First-principles data

With DFT (r2SCAN), we obtain for B2 MgAg (biaxially strained by +4.5% in the (001) plane) a computed band-gap energy of 0.00 eV. As measured, unstrained MgAg (Pm-3m) has a band gap of 0 eV (metallic, no gap). Calculations on TiTaW2 (space group P4/mmm) with DFT-PBEsol yield a computed band-gap energy of 0.00 eV. Calculations on ZrP2 (zirconium diphosphide) (space group #191) with DFT-PBEsol yield a computed band-gap energy of 0.00 eV. Calculations on rock-salt LiCl (space group Fm-3m) (+2.4% biaxial strain in the (001) plane) with GW (G0W0@LDA) yield a computed band-gap energy of 8.97 eV. In experiments on unstrained LiCl (Fm-3m), the band gap is 9.4 eV. Calculations on ordered Cs0.75Rb0.25H (space group #221) with HSE06@PBE yield a computed band-gap energy of 2.65 eV. Calculations on fluorite-type strontium chloride (space group #225) (at 1.5 GPa) with PBE0@PBE yield a computed band-gap energy of 7.60 eV. Experiment gives SrCl2 (Fm-3m) at ambient pressure a band gap of 7.5 eV (Cl K and L2). With HSE06@PBE, we obtain for ordered ZnS0.5Te0.5 (space group #156) (biaxially strained by -2% in the (0001) plane) a computed band-gap energy of 1.02 eV. When unstrained ZnS0.5Te0.5 (alloy) is measured, the band gap is 2.36 eV. With DFT-PBEsol, we obtain for AlCu2 (space group Immm) (on the lattice of NiCu2) a computed band-gap energy of 0.00 eV. Calculations on c-boron nitride (-2.4% axial strain in the [110] direction) with HSE03 yield a computed band-gap energy of 5.31 eV. In experiments on unstrained BN (cubic, F-43m), the band gap is 6.0 eV. Calculations on Sr2NBr (strontium nitride bromide) (space group #166) with HSE06@PBE yield a computed band-gap energy of 3.05 eV. With GW (G0W0@PBEsol), we obtain for Al1 In1 N3 Sc1 (space group #156) a computed band-gap energy of 2.88 eV. With hybrid DFT (HSE06), we obtain for perovskite cesium calcium fluoride (at 2 GPa) a computed band-gap energy of 9.51 eV. Calculations on zinc-blende CdS (space group F-43m) with GW (G0W0@PBE) yield a computed band-gap energy of 1.94 eV. In the lab, it shows a band gap of 2.42 eV (sphalerite, 298 K). With DFT (r2SCAN), we obtain for Hg2 Mg1 S3 (space group #119) a computed band-gap energy of 0.90 eV. With PBE+D3, we obtain for rock-salt CaS (space group Fm-3m) (at 1 GPa) a computed band-gap energy of 2.29 eV. Experiment gives CaS (Fm-3m) at ambient pressure a band gap of 4.41 eV. Calculations on antifluorite potassium sulphide (at 6 GPa) with GW (G0W0@PBE) yield a computed band-gap energy of 4.71 eV. Calculations on Al1 B1 P2 (space group #156) (-3% axial strain in the [1-100] direction) with DFT-PBEsol yield a computed band-gap energy of 0.00 eV. Calculations on K1 Li1 Se1 (space group #129) (keeping the KLiTe lattice) with GW (G0W0@PBEsol) yield a computed band-gap energy of 3.29 eV. With PBE0@PBE, we obtain for TlYTe2 (space group R-3m) (on the lattice of KYTe2) a computed band-gap energy of 1.74 eV. Calculations on LaH3 (lanthanum trihydride) (space group #225) with DFT (r2SCAN) (remark: doubtful: the gap is so narrow that the bands may be crossed or inverted) yield a computed band-gap energy of 0.14 eV. Experimentally, it has an optical gap of 1.87 eV. With DFT-PBEsol, we obtain for Heusler TiCu2In (space group Fm-3m) a computed band-gap energy of 0.00 eV. With TPSS, we obtain for Pd1 S3 Sr2 (space group #71) a computed band-gap energy of 0.00 eV. With DFT (LDA), we obtain for Cl3 Cs4 F1 (space group #221) a computed band-gap energy of 4.43 eV. Calculations on 1T-LiTiSe2 (space group #164) with LDA+U yield a computed band-gap energy of 0.00 eV.